DFT results

Zn3Au3Si2 in Pmmm (at 8 GPa) was studied in GGA-PBEsol (remark: doubtful: the k-mesh, or the interpolation on it, may be too coarse), where its density of states within about 0.2 eV of the Fermi level equals 0.331 states/eV per atom.

TmHg in Pm-3m was studied in LDA, where its calculated band gap equals 0.00 eV.

In2BSb3 in Imm2 (-2.4% uniaxial strain along [001]) was studied in GGA-PBEsol, where its density of states within about 0.2 eV of the Fermi level equals 0.086 states/eV per atom, its energy relative to the unstrained cell equals 2.950 meV/atom and its uniaxial stress, positive in tension equals -1.363 GPa.

As₂I₂Na₃P in Fmm2, no. 42 was studied in PET-OMAD-S (machine-learned potential), where its volume equals 32.2 Å³ per atom.

Within SCC-DFTB (tight binding), C in P4₃2₁2, no. 96 is found to have a calculated band gap of 6.98 eV. Experimentally, C (diamond) has a band gap of 5.47 eV (near room temperature).

Within PBEsol+SOC, rhombohedral Sb in R3̄m, no. 166 (-1% uniaxial strain along [11-20]) (remark: doubtful) is found to have a density of states within about 0.2 eV of the Fermi level of 0.090 states/eV per atom.

Ba₂O₆TiZr in P4/mmm, no. 123 (-0.5% biaxial strain in the (100) plane) was studied in GGA-PBEsol (remark: without LO-TO splitting), where its top optical phonon equals 711 cm⁻¹.

Al₂BSb₃ in I4̄m2, no. 119 was studied in SevenNet-l3i5 (machine-learned potential) (remark: without LO-TO splitting), where its top optical phonon equals 425 cm⁻¹.

Within SCAN, cubic K3Bi in Fm-3m is found to have a volume of 39.6 Å³ per atom. Experimentally, K3Bi (P63/mmc) has a volume of 45.17 Å³/atom (diffraction).

Within GGA-PBE, LiO₄PZn in I4̄, no. 82 (+1% uniaxial strain along [001]) is found to have a hole mass (harmonic mean over directions) of 2.774 m_e.

CoPt₂Si₆ in I4/mmm, no. 139 was studied in SCAN (remark: doubtful: it includes the strain energy of another functional's geometry), where its energy of formation equals -0.54 eV per atom.

CuGaO₆Ti₂ in R3, no. 146 (+1.6% uniaxial strain along [1-100]) was studied in GGA-PBE (remark: doubtful), where its mean electron mass equals 3.07 electron masses.

Within PET-OMat-S (machine-learned potential), Al₂B₂MnV in Amm2, no. 38 (remark: without LO-TO splitting) is found to have a top optical phonon of 891 cm⁻¹.

C₂GeSi₉ in Pm, no. 6 (-1% uniaxial strain along [100]) was studied in PET-OMAD-S (machine-learned potential), where its energy relative to the unstrained cell equals 0.977 meV/atom and its uniaxial stress, positive in tension equals -1.810 GPa.

Within GGA-PBEsol, H₂Na₂OTe in Pm, no. 6 is found to have a shortest distance from Na to its first shell of neighbours of 2.304 Å and a longest distance from Na to its first shell of neighbours of 2.646 Å.

IK₁₀N₃ in P6̄m2, no. 187 (+3.6% uniaxial strain along [0001]) was studied in GGA-PBEsol, where its lattice constant a equals 10.31 Å, its lattice constant c equals 5.629 Å, its density equals 1.793 g/cm³, its mean distance to the nearest neighbour equals 2.915 Å, its shortest distance from I to its first shell of neighbours equals 4.025 Å and its longest distance from I to its first shell of neighbours equals 4.025 Å.

A free-standing 2D crystal of SSe₃W₂ (+1.6% uniaxial strain in its plane, at right angles to a shortest lattice vector, other dimensions held) was studied in GGA-PBEsol, where its hole mass (harmonic mean over directions) equals 0.430 m_e, its energy relative to the unstrained cell equals 2.947 meV/atom and its uniaxial stress, positive in tension equals 2.046 N/m.

YAl4N5 in Immm was studied in GGA-PBE, where its volume equals 9.9 Å³ per atom.

Within rev-vdW-DF2, Co₂FN in R3m, no. 160 is found to have a density of states within about 0.2 eV of the Fermi level of 0.471 states/eV per atom, a mean Fermi velocity of 2.165 10⁵ m/s, a spin polarisation near the Fermi level of -1.68 % and a largest spin moment on one atom of 1.874 μB.

Within PET-OMat-S (machine-learned potential), Fe₄O₁₂STe in Cmmm, no. 65 is found to have a lowest optical phonon at the zone centre (negative if imaginary) of 62.06 cm⁻¹.

GeSi₆Sn₅ in P3m1, no. 156 (-1% biaxial strain in the (0001) plane) was studied in GGA-PBE, where its lattice constant a equals 4.173 Å, its lattice constant c equals 20.99 Å, its density equals 4.377 g/cm³, its mean distance to the nearest neighbour equals 2.493 Å, its shortest distance from Sn to its first shell of neighbours equals 2.584 Å and its longest distance from Sn to its first shell of neighbours equals 2.862 Å.

Within HSE, AlGaO₆Sc₂ in P6̄m2, no. 187 is found to have a calculated smallest direct gap of 5.159 eV.

Mn₂NNi₂ in Cmmm, no. 65 was studied in PW91, where its density of states within about 0.2 eV of the Fermi level equals 0.737 states/eV per atom, its spin polarisation near the Fermi level equals -26.36 % and its largest spin moment on one atom equals 2.608 μB.

Within optB88-vdW, NbNi9Al2 in P4/mmm (+1.5% uniaxial strain along [100], other dimensions held) is found to have an energy relative to the unstrained cell of 2.223 meV/atom and a uniaxial stress, positive in tension of 3.645 GPa.

O₄Sn₃Zn in P4mm, no. 99 was studied in PBE+D3(BJ), where its calculated band gap equals 0.99 eV.

NbO₂ in R3m, no. 160 (at 8 GPa) was studied in optB88-vdW, where its volume equals 11.4 Å³ per atom. Experiment gives NbO2 (I41/a) at ambient pressure a volume of 11.72 Å³/atom (diffraction).

rutile HfO2 in P42/mnm was studied in PW91, where its energy relative to the P21/c structure equals 27.04 meV/atom.

Within GGA-PBEsol, a sheet of H2MnO2 (+1% biaxial strain in its plane) is found to have a lowest optical phonon at the zone centre (negative if imaginary) of 202.1 cm⁻¹.

Within LDA, CrPtS₄ in P2/m, no. 10 is found to have a density of states within about 0.2 eV of the Fermi level of 0.475 states/eV per atom, a spin polarisation near the Fermi level of 48.90 % and a largest spin moment on one atom of 2.445 μB.

Within r²SCAN+D3(BJ), W2Re2Se7Te in Pm is found to have a mean distance from the Re site to its 6 nearest neighbours of 2.550 Å.

Within mBJ, Al₂BN₃ in P3m1, no. 156 (at 6 GPa) is found to have a calculated band gap of 5.75 eV.

O₆SnSr₂Ti in I4/m, no. 87 (-0.8% uniaxial strain along [001]) was studied in rigid-ion Morse (force field) (remark: doubtful), where its energy relative to the unstrained cell equals 0.526 meV/atom and its uniaxial stress, positive in tension equals -1.665 GPa.